With r2SCAN, we obtain for Sr2PbB3P3O15 (space group C2) (remark: doubtful) a hole conductivity effective mass (directional harmonic mean) of 1.675 m₀.
With MACE-MPA-0 (machine-learned potential), we obtain for Cd4MgSe5 (space group I-4) (remark: without LO-TO splitting) a highest-frequency Γ mode without LO–TO splitting of 248 1/cm.
With PBEsol, we obtain for Ga₂NSb (space group P3m1) (at a pressure of 10 GPa) an average volume per atom of 16.3 Å³/atom.
Calculations on Ba₂Ag₃Se₂Te₂ (space group I4/mmm) with MS-B86bl yield a density of states within about 0.2 eV of the Fermi energy of 0.131 states/eV per atom.
With PBEsol, we obtain for CrNi₇ (space group Fm3̄m) an E_form of 0.03 eV/atom.
Calculations on paratellurite (TeO₂) (+3% (001) biaxial strain) with DD-RSH-CAM yield a calculated lowest direct bandgap of 4.745 eV and a 50th-percentile optical transition energy of 8.058 eV. Measurements on unstrained TeO2 (alpha-TeO2 (paratellurite), P41212) find a smallest direct gap of 3.79 eV (powder, diffuse reflectance spectroscopy).
Calculations on FeCoB₂ (space group Pmc2₁) with PBEsol yield a magnetic moment per atom of 0.25 Bohr magnetons per atom.
Calculations on IrGe₄ (space group P3₁21) (-1.5% (0001) biaxial strain) with HSE06 yield a density of states within about 0.4 eV of the Fermi energy of 0.178 states/eV per atom, a total energy per atom referenced to zero strain of 6.356 meV/atom and an average of the two in-plane principal stresses (tension taken as positive) of -3.915 GPa.
With HSE06, we obtain for LaF₃ (space group P6₃/mmc) (uniaxial [0001] strain of +1%) a calculated bandgap of 9.59 eV. In the lab, unstrained LaF3 (P-3c1) shows a band gap of 11.2 eV (at an unstated temperature).
With PET-MAD-S 1.6 (machine-learned potential), we obtain for TiW₄ (space group I4/m) (remark: without LO-TO splitting) a highest-frequency Γ mode without LO–TO splitting of 268 1/cm.
Calculations on Bi₇SbSe₁₂ (space group Pm) with r2SCAN+D3(BJ) yield an E_form of -0.41 eV/atom.
Calculations on Co₂Ag₃Al₃ (space group P4/mmm) (at a pressure of 7.5 GPa) with vdW-DF-cx yield a magnetic moment per atom of 0.07 Bohr magnetons per atom.
Calculations on ordered Ta₀.₂₅Nb₀.₇₅As (space group Cm) with HSE06 yield a calculated bandgap of 0.00 eV.
Calculations on Sc₄Sb₂GeP (space group P3̄m1) with r2SCAN yield a density of 4.845 g/cm3, an avg. NN distance rNN of 2.775 angstrom, an a-axis length of 3.912 angstrom, a lattice constant c of 13.63 angstrom and a Ge-site bond length averaged over the 6 nearest neighbours of 2.751 angstrom.
Calculations on monoclinic benzene (C₆H₆) (space group P2₁/c) (at a pressure of 4 GPa) with HSE06+BSE yield a binding energy Eb of the lowest-energy direct exciton of 1.441 eV and a RI at 589 nm (incl. excitons) of 2.010.
With PET-OMat-S (machine-learned potential), we obtain for EuCu4Sn2 (space group I4/mcm) an average volume per atom of 18.5 Å³/atom.